r2SCAN run on intermetallic Y3Co2In4 (No. 174) finished: maximum magnetic moment on an individual atom = 1.32 Bohr magnetons, saturation magnetization = 0.05 T, Fermi-level spin polarization magnitude = 33 %, energy change from FM to the most stable non-FM ordering = -29 meV per magnetic atom
HSEsol run on AuBS2 (No. 72) finished: calculated lowest direct bandgap = 0.28 eV, calculated fundamental gap including spin–orbit effects = 0.13 eV, mass density = 6.19 g/cc, E_hull (compound itself excluded from the hull) = 8 meV/atom
r²SCAN+U run on NbSbO4 (Pnc2) finished: V/N = 13.5 Å3/atom; vs observed: NbSbO4 (Pna21): volume 13.47 Å³/atom (diffraction)
PBE run on MoFeSi (Cmcm) finished: V/N = 12.4 Å3/atom
PBE run on iron boride Fe2B (No. 58) finished: calculated band-gap energy = 0.00 eV; vs observed: Fe2B (I4/mcm): band gap 0 eV (a metal, no gap)
r2SCAN run on U2NSe2 (Pmmn) finished: net magnetic moment μ = 0.98 μB/atom
r2SCAN run on Ba2RaAsAt3 (No. 47) finished: net magnetic moment μ = 0.00 μB/atom
r²SCAN+U+rVV10 run on Rb2NaMnCl6 (I4/mmm) finished: heat of formation = -1.87 eV atom⁻¹
r2SCAN run on intermetallic Ba2Pt (No. 164) finished: net magnetic moment μ = 0.00 μB/atom
r2SCAN run on intermetallic CrFeNi2 (No. 131) (remark: the magnetic order is undecided) finished: net magnetic moment μ = 0.10 μB/atom
r²SCAN+rVV10 run on Rb2CrBr2Cl2 (Cmce) finished: mass density = 3.59 g/cc, E_hull (compound itself excluded from the hull) = -17 meV/atom, cohesive energy = 3.38 eV atom⁻¹
HSE06 run on lithium fluoride LiF (No. 225) finished: calculated band-gap energy = 11.67 eV; vs observed: band gap 13.6 eV (direct, at zone centre)
r2SCAN run on intermetallic GdCuAl3 (No. 107) finished: rigidity modulus = 55 GPa, elastic modulus (E) = 138 GPa
r²SCAN+rVV10 run on silver gadolinium sulfide AgGdS2 (No. 109) finished: heat of formation = -1.52 eV atom⁻¹
a learned potential, on a structure that the potential relaxed and DFT didn't run on BaFeTeO6 (P312) finished: MLIP-relaxed volume (no DFT relaxation) = 14.25 Å3/atom, MLIP formation energy (MLIP-relaxed structure, no DFT relaxation) = -1.825 eV atom⁻¹, ML-potential decomposition energy (negative if stable, structure relaxed by the potential and not by DFT) = 23 meV/atom
PBEsol+DMFT at 600 K run on BaCo3V2O10H2 (No. 166) finished: minimum of the magnetic-ion character at the VBM and at the CBM (DMFT, 0 if gapless or if the gap is set by a wide band) = 5 %, average long-lived magnetic moment of the Co atoms from DMFT = 2.8 Bohr magnetons
HSE06+D3 run on BeIBr (No. 36) finished: calculated band-gap energy = 5.31 eV
PBE run on magnesium fluoride MgF2 (No. 62) finished: mass density = 2.77 g/cc, E_hull (compound itself excluded from the hull) = 45 meV/atom, cohesive energy = 4.75 eV atom⁻¹; vs observed: MgF2 (P42/mnm): cohesive energy 352 kcal/mol; MgF2 (sellaite, P42/mnm): density 3.18 g/cm³
PBE run on lanthanum zinc arsenide LaZnAs (No. 194) finished: heat of formation = -0.83 eV atom⁻¹
r²SCAN+U run on Li3Ni4SbO8 (C2/m) finished: heat of formation = -1.65 eV atom⁻¹
r2SCAN run on intermetallic TaCuAl (No. 63) finished: heat of formation = -0.33 eV atom⁻¹
r2SCAN run on sodium technetium fluoride Na2TcF6 (No. 136) finished: V/N = 13.9 Å3/atom
r2SCAN run on rubidium uranium selenide RbU2Se6 (No. 71) finished: maximum magnetic moment on an individual atom = 2.02 Bohr magnetons, saturation magnetization = 0.19 T, Fermi-level spin polarization magnitude = 25 %, energy change from FM to the most stable non-FM ordering = 0.0 meV per magnetic atom
PBE run on WTa4Ge3B (No. 162) finished: mass density = 13.81 g/cc, E_hull (compound itself excluded from the hull) = 38 meV/atom, cohesive energy = 6.84 eV atom⁻¹, density of states at the Fermi level = 0.44 per eV per atom